First-principles data

compound; space group; case; functional; remark; mean atomic volume [Å3/atom]; observed
K2TaNbO6; R3m; -4.5% biaxial strain in the (11-20) plane; LDA; -; 11.7; -
β-bismuth(I) iodide; -; -; LDA; -; 37.7; volume = 39.78 Å³/atom (diffraction)
rhombohedral ordered AgTa0.5Nb0.5O3; R3; +1.5% biaxial strain in the (0001) plane; GGA-PBEsol; -; 12.1; -
rhombohedral Ti2ZnNiO6; R3; -; SevenNet-0 (machine-learned potential); -; 10.5; -
hexagonal ZnS (zinc monosulfide); P6_222; -; PBE+D3; -; 18.1; ZnS (10-layer polytype, P63mc): volume = 19.76 Å³/atom (diffraction)
NbWMo2S8; P3m1; +2.25% biaxial strain in the (0001) plane; PBE+D3(BJ); -; 18.3; -
trigonal ordered W0.5Mo0.5N; P3m1; -0.5% biaxial strain in the (10-10) plane; PET-OMAD-S (machine-learned potential); -; 9.9; -
hexagonal ZnW6SiSe6; P-6; -; GGA-PBE; -; 19.6; -
NaCl-type stannous selenide; -; -; GGA-PBEsol; -; 26.2; volume = 27.27 Å³/atom (diffraction)
rocksalt vanadium(III) nitride; -; -; PET-OMat-S (machine-learned potential); -; 8.8; volume = 8.77 Å³/atom (diffraction)
C15 Co2Sc; -; -; r²SCAN; doubtful; 13.6; volume = 13.63 Å³/atom (diffraction)
LiZnVO4; P4122; -; PBE+U; -; 10.5; -
tetragonal ordered Zr0.5Ti0.5Se2; P-4m2; at 1.5 GPa; GGA-PBEsol; -; 21.6; Zr0.5Ti0.5Se2 (P2/m) at ambient pressure: volume = 23.13 Å³/atom (diffraction)
hexagonal CrMoS4; P-6m2; -1.2% biaxial strain in the (0001) plane; LDA; -; 15.6; -
cubic GaMg3As; Pm-3m; -; GGA-PBE; -; 25.7; -
tetragonal ordered Sc0.5Al0.5BN2; P-42m; -; SevenNet-l3i5+D3(BJ) (machine-learned potential); -; 8.8; -